Simulation summary

platinum hafnium silicide (Pt2HfSi) in #63; r²SCAN; cell volume per atom: 15.9 A^3/atom
BaSrAl in I4mm; r²SCAN; saturation magnetic polarisation J_s: 0.030 T; spin polarisation at the Fermi level: 34 %
strontium copper oxide (Sr5Cu2O8) in #139; r²SCAN; avg. Bader charge (Sr): 1.58 e; avg. Bader charge (Cu): 1.14 e; avg. Bader charge (O): -1.27 e
Ti2CoPt2CuZn2 in #115; r²SCAN; Ti 3d partial density of states at the Fermi level per eV per Ti atom: 1.06; Co 3d partial density of states at the Fermi level per eV per Co atom: 0.34; Pt 5d partial density of states at the Fermi level per eV per Pt atom: 0.19; Cu 3d partial density of states at the Fermi level per eV per Cu atom: 0.18; Zn 3d partial density of states at the Fermi level per eV per Zn atom: 0.010
CeOAt in #129; r²SCAN+rVV10 shifted to the HSE06 gap; E_onset (direct absorption, α = 1/μm): 3.70 eV; computed absorption onset relative to the band gap: 0.12 eV; E_onset (direct absorption, α = 10/μm): 5.80 eV; coefficient of direct absorption for 589 nm light: 0.00 per μm; limiting efficiency of a 0.5-micrometre-thick solar cell based on the direct absorption spectrum: 0.5 %
strontium rhodium indium germanide (Sr2Rh4InGe3) in #115; r²SCAN; reflectance at a wavelength of 450 nm: 50 %; reflectance at a wavelength of 550 nm: 54 %; reflectance at a wavelength of 633 nm: 59 %; reflectance at a wavelength of 650 nm: 60 %
potassium gallium arsenide (K2Ga2As3) in #14; r²SCAN+rVV10; cell volume per atom: 25.6 A^3/atom [expt.: volume 25.95 Å³/atom (diffraction)]
yttrium rhenium oxide (Y5Re2O12) in #12; r²SCAN; magnetization M: 0.05 μB per atom
ordered Mg0.25Zn0.75Zr in #123; r²SCAN; ρλ along the worst axis: 44.8 ×10⁻¹⁶ Ω m²
barium rhodium oxide (BaRhO2) in #63; r²SCAN; Ba 5d partial density of states at the Fermi level per eV per Ba atom: 0.027; Rh 4d partial density of states at the Fermi level per eV per Rh atom: 0.55; O 2p partial density of states at the Fermi level per eV per O atom: 0.14
sodium gold hydride (NaAuH3) in #2; r²SCAN+rVV10; closest H–H contact distance: 0.78 Å; nearest-neighbour Au–H distance: 1.64 Å; nearest-neighbour Na–H distance: 2.22 Å
NbMo2Se2S4 in R3m; r²SCAN+rVV10; bulk-to-shear modulus ratio: 1.63; longitudinal elastic wave velocity (v_l): 4.25 km/s; transverse speed of sound: 2.47 km/s; mean sound velocity v_m: 2.74 km/s; Debye temperature θ_D: 304 K; glass limit of κ_lat: 0.71 W/mK
Gd2MgRhO6 in P21/c; r²SCAN; Drude plasma frequency: 0.37 eV; rms electron group velocity at E_F: 0.87 ×10⁵ m/s; resistivity–mean free path product (ρλ): 340 ×10⁻¹⁶ Ω m²; minimum unscreened plasma frequency: 0.30 eV; ω_p,max: 0.44 eV; resistivity–mean free path product along the best axis: 256 ×10⁻¹⁶ Ω m²
indium hafnium sulfide (InHf4S8) in #166; r²SCAN+rVV10; computed SOC-corrected band gap: 0.00 eV
strontium aluminum germanide (Sr14Al8Ge3) in #148; r²SCAN; ΔE_f: -0.41 eV/atom
Ca3Au8In in R3m; r²SCAN; computed E_g: 0.00 eV
RbNpTeSe in #160; r²SCAN+rVV10 shifted to the HSE06 gap; refractive index perpendicular to the c axis at 589 nm: 3.03; refractive index n_c at 589 nm: 2.44
KLiZrTe3 in P21/m; r²SCAN+rVV10; conduction-band effective mass: 0.75 m₀
Y2CuGe4O12 in #2; r²SCAN; effective valence band density of states (300 K): 2.1e+20 cm⁻³; energy offset ΔE to the next same-spin valence band: 0.44 eV; separation of the valence-band edges of the two spin channels: 0.20 eV
PdPt9Al2 intermetallic in #123; r²SCAN; width of the hyperbolic frequency range: 0.00 eV; mean imaginary part of the interband dielectric function from 800 to 2500 nm: 58
Rb2Hf3OF12 in #166; r²SCAN; hole effective mass m_h* in the (001) plane: 28 m₀
platinum telluride (PtTe) in #131; r²SCAN+rVV10; elastic stiffness C11: 146 GPa; elastic stiffness C12: 34.0 GPa; elastic stiffness C13: 97.0 GPa; elastic stiffness C33: 223 GPa; elastic stiffness C44: 8.5 GPa; elastic stiffness C66: 2.4 GPa
Li5SbO5 in C2/m; r²SCAN; K_0: 103 GPa
CsScCrCl6 in C2; r²SCAN+U+rVV10; saturation magnetic polarisation J_s: 0.17 T